Simulation summary

CdTe
functional: LDA
average volume per atom: 33 A^3/atom
experiment: volume = 34.01 Å³/atom (diffraction)

(010) monoclinic BiSbSeTe2 surface (Cm), 6.4 Å thick
functional: PET-OMat-S (machine-learned potential)
surface energy σ: 0.3 J m-2

stage-1 LiC6, Mg-for-Li substitution (Mg_Li), -3% biaxial strain in the (0001) plane, 1/6 doping
functional: GGA-PBEsol
lattice parameter along the a axis: 4.180 angstrom

(0001) trigonal Te surface (P3_121), 9.9 Å thick
functional: WC
remark: doubtful: it includes the strain energy of another functional's geometry
surface energy σ: 0.4 J m-2

(11-20) trigonal Cd3Se2Te surface (P3m1), 6.6 Å thick
functional: GGA-PBE
valence band maximum below the vacuum level: 5.5 eV

monoclinic Ga2Al7P3As6 (Cm)
functional: GGA-PBEsol
average volume per atom: 22 A^3/atom

2H-MoS2 (P6_3/mmc), neutral S-on-Mo antisite defect (S_Mo), 24 atoms/cell
functional: PBE+D3(BJ)
mean radial shift ⟨Δr⟩ of the defect's first neighbours (negative if inward): 0.018 angstrom
largest displacement of a host atom: 0.053 angstrom

NiAl (P213), (001) surface, 9.3 Å film
functional: PW91
WF: 4.4 eV
experiment: NiAl (CsCl structure (B2), Pm-3m): work function = 4.81 eV ((110) face, photoemission low-energy cutoff)

rhombohedral Ga2ScInO6 (R3)
functional: GGA-PBE
remark: doubtful: it includes the strain energy of another functional's geometry
energy relative to the composition-weighted average of InGa3O6 and InSc3O6 in their R3 forms: 8.055 meV per atom

AuSe, (010) film, about 8 Å thick, with Ag for the outermost Au
functional: r²SCAN
calculated Eg^dir: 0.361 eV

SrCuSb (P63/mmc)
functional: WC
average volume per atom: 25 A^3/atom

Se (C2)
functional: MACE-MPA-0+D3(BJ) (machine-learned potential)
average volume per atom: 29 A^3/atom
experiment: Se (P21/c): volume = 30.28 Å³/atom (diffraction)